Simulation summary

When orthorhombic zinc metavanadate (ZnV2O6) [Cmce] is calculated with DD-RSH-CAM with spin-orbit coupling, the calculated band-gap energy is 5.6 eV. Measurements on ZnV2O6 (C2/m) find a band gap of 2.09 eV (powder, diffuse reflectance).

When Mg4NiO5 [Ama2] is calculated with r2SCAN+U, the net spin moment is 0.0 μB per atom.

We ran r²SCAN on tetragonal Al2 Nb1 Zn1 [P4/mmm] and found that its theoretical density is 5.76 g/cm^3, its energy relative to competing phases is 69 meV per atom, its E_coh is 4.11 eV per atom and its D(EF) is 0.37 per eV per atom.

We ran r²SCAN on hexagonal Mo1 N2 Sr1(11-22) surface [P6_3/mmc] and found that its E_surf is 1.1 J m⁻².

We ran r²SCAN on orthorhombic Co2 Ir1 Sc12 Si2 Sn1 [Immm] and found that its shear modulus of elasticity is 60 GPa and its Young's modulus is 147 GPa.

When trigonal Li5 Nb8 O16 [P-3m1] is calculated with r²SCAN, the theoretical density is 5.50 g/cm^3, the energy relative to competing phases is 90 meV per atom, the E_coh is 6.19 eV per atom and the D(EF) is 0.09 per eV per atom.

We ran GGA-PBEsol on orthorhombic Ba3 O6 Y2 [Cmce] and found that its calculated Eg (direct) is 2.73 eV.

We ran r2SCAN+U+rVV10 on monoclinic Cu1 Ga3 O5 [P2_1/m] and found that its cell volume per atom is 11 Å^3/atom.

When tetragonal hafnium germanate (HfGeO4) [I4_1/amd] is calculated with r2SCAN, of the electrons alone, at long wavelengths, the optical index n is 1.999 and the birefringence is 0.104.

When Sr4SnSe2S3 [Imm2] is calculated with HSE, the calculated band-gap energy is 1.3 eV.

When orthorhombic Cu2 O5 Y2 [Pna2_1] is calculated with r2SCAN+U+rVV10, the E_f is -2.5 eV per atom. Experimentally, it has a formation enthalpy of -2210 kJ/mol (powder, 298.15 K).

When trigonal Hf4 S8 Sb2 Te3 [P3] is calculated with r2SCAN+rVV10, the E_f is -1.3 eV per atom.

We ran r²SCAN on hexagonal K1 S6 V3 [P-62m] and found that its largest atomic magnetic moment is 1.01 μ_B, its Js is 0.00 T and its energy change from FM to the most stable non-FM ordering is -40 meV per magnetic atom.

When trigonal Bi3 Sb4 Sn2 Sr3 Th6 [P31m] is calculated with r2SCAN+rVV10, the shear modulus of elasticity is 33 GPa and the Young's modulus is 83 GPa.

We ran HSE on orthorhombic strontium metatantalate (SrTa2O6) [Aea2] and found that its net spin moment is 0.0 μB per atom.

We ran GGA-PBEsol on hexagonal Co3 Ge1 W2(11-22) surface [P6_3/mmc] (no spin) and found that its work function is 4.7 eV.